DFT results

With DFT-LDA, we obtain for LaCuGa (C2/m) an electronic DOS in a window of about ±0.2 eV centered on the Fermi energy of 0.754 states/eV per atom.

With r2SCAN meta-GGA, we obtain for MgCN2 (R-3m) (at p = 16 GPa) an average volume per atom of 9.5 A^3/atom.

With HSE06 hybrid DFT, we obtain for L12 TiPd3 (-2% isotropic strain within the (001) plane) an electronic DOS in a window of about ±0.2 eV centered on the Fermi energy of 0.270 states/eV per atom, an average vF of 3.390 10⁵ m/s, an E(ε) − E(0) of 11.50 meV atom⁻¹ and an average in-plane stress (tensile positive) of -6.604 GPa.

With HSEsol, we obtain for Nb10SnPb (C2/m) an average volume per atom of 18.1 A^3/atom.

Calculations on ordered Cs0.75K0.25I (Cmmm) with DFT-LDA yield a calculated energy gap of 3.49 eV.

Calculations on Li2RaSiSe4 (I-42m) with PET-MAD-S 1.6 (machine-learned potential) yield an average volume per atom of 26.7 A^3/atom.

With optPBE-vdW, we obtain for Ti6W3Ni2Pd (Immm) (remark: doubtful: it includes the strain energy of another functional's geometry) a formation energy per atom of -0.22 eV per atom.

With HISS, we obtain for Ta3Ir2In3 (P-62m) a calculated energy gap of 0.00 eV.

With CHGNet 0.3.0 (machine-learned potential), we obtain for Sn2ZnN (P6_3/mmc) (remark: without LO-TO splitting) a highest-frequency Γ mode without LO–TO splitting of 215 cm-1.

With CHGNet 0.3.0+D3(BJ) (machine-learned potential), we obtain for Sr2CoZnO2Se2 (P3m1) (remark: not the ground state) a lowest ω_opt(Γ) (< 0 if imaginary) of 52.09 cm-1.

Calculations on CaS3 (Aea2) with WC yield a calculated energy gap of 0.67 eV.

With LAK, we obtain for GaAl2N3 (P4/nmm) (-1.2% isotropic strain within the (110) plane) a calculated energy gap of 3.45 eV. As measured, GaAl2N3 (alloy, P63mc) has a band gap of 4.87 eV (film, optical transmittance and reflectance).

With HSE06 hybrid DFT, we obtain for Zr3Au2In (P4/mmm) (remark: without LO-TO splitting) a highest-frequency Γ mode without LO–TO splitting of 185 cm-1.

Calculations on Sn3SeS5 (P3m1) (+1.5% isotropic strain within the (0001) plane) with RS-DDH+SOC yield a calculated energy gap of 1.64 eV.

With HSEsol, we obtain for Ge2Sn7C (R3m) an average volume per atom of 27.8 A^3/atom.

With HSE06 hybrid DFT, we obtain for Ge3Si11 (R3m) a conduction-band effective mass of 0.25 m_e.

Calculations on tellurantimony (Sb2Te3) ([11-20], [0001] shear strain component = +2.4%) with DFT-LDA yield a lowest ω_opt(Γ) (< 0 if imaginary) of 50.58 cm-1.

Calculations on Y2ScNa3O6 (C2/m) with HSE06 hybrid DFT yield a calculated minimum vertical band gap of 6.171 eV.

Calculations on NiBi2 (C2/m) (+0.8% [001] uniaxial strain) with r2SCAN meta-GGA yield an average volume per atom of 24.2 A^3/atom.

Calculations on OsBi2 (Pnnm) with mTASK (remark: doubtful: the gap is so narrow that the bands may be crossed or inverted) yield a calculated minimum vertical band gap of 0.679 eV.

Calculations on HfTaNbC3 (P3m1) (-1.2% biaxial strain in the (11-20) plane) with PBEsol+DMFT yield a largest screened d-shell local moment in the paramagnetic phase of 0.044 μ_B, a largest unscreened (instantaneous) d-shell local moment of 1.654 μ_B and an effective mass enhancement of 1.022.

Calculations on VClBr3 (Pmn2_1) with r2SCAN+rVV10 yield an average volume per atom of 31.9 A^3/atom.

Calculations on BaGeF (R-3m) with DFT (PBEsol) yield a calculated energy gap of 0.00 eV.

Calculations on TaNb2W3 (Amm2) with DFT (PBEsol) yield a lowest ω_opt(Γ) (< 0 if imaginary) of 147.2 cm-1, an electron-phonon coupling parameter of 0.296 and an average distance an electron travels between collisions at 300 K of 13.21 nm.

With DFT (PBEsol), we obtain for Ba4Zn (I4/m) an electronic DOS in a window of about ±0.2 eV centered on the Fermi energy of 1.240 states/eV per atom.

With DFT (PBEsol), we obtain for NbMoB2 (Pmc21) an elastic Debye temperature θD of 720.6 K.

Calculations on SnPt3Se8 (C2/m) with rev-vdW-DF2 yield a formation energy per atom of -0.36 eV per atom.

Calculations on RuAl2 (Fddd) (-3% biaxial strain in the (001) plane) with DFT (PBEsol) yield a lowest ω_opt(Γ) (< 0 if imaginary) of 139.0 cm-1.

With DFT (PBEsol), we obtain for ordered Sr2.5Ca0.5Ga2As4 (C2) (remark: doubtful) a direction-averaged optical dielectric constant of 11.35 and a long-wavelength refractive index n∞ averaged over polarisation directions of 3.369.

Calculations on MgZn7S6O2 (P3m1) with DD-RSH-CAM yield a calculated energy gap of 3.47 eV.

Calculations on Ti2PdRhZn2In2 (P-4m2) with r2SCAN+rVV10 yield an electronic DOS in a window of about ±0.2 eV centered on the Fermi energy of 0.301 states/eV per atom.

With optB88-vdW, we obtain for MgTiIrZn (F-43m) (remark: without LO-TO splitting) a highest-frequency Γ mode without LO–TO splitting of 302 cm-1.